Calculated properties

Within PBEsol, cubic K2SiF6 (+3% [111] uniaxial strain) is found to have a calculated E_g^dir of 7.381 eV. As measured, unstrained K2SiF6 (Fm-3m) has an optical gap of 9.6 eV (powder, 7.3 K, exciton peak in synchrotron VUV luminescence excitation spectrum). cubic LaAlO3 (ε_biax = +4.5% in the (111) plane) was studied in GW (G0W0@PBE), where its calculated E_g^dir equals 4.458 eV. Experiment gives unstrained LaAlO3 (R-3c) a band gap of 5.6 eV (single crystal, optical measurement). Cd2ZnBr6 (P-3m1, trigonal) was studied in LDA, where its calculated E_g^dir equals 2.679 eV. CuPt-ordered In0.5Ga0.5P (R3m, rhombohedral) was studied in HSE06@PBE, where its calculated E_g^dir equals 1.454 eV. When it is measured, the band gap is 1.85 eV (CuPt-ordered, 298 K, ordered alloy, smallest gap observed).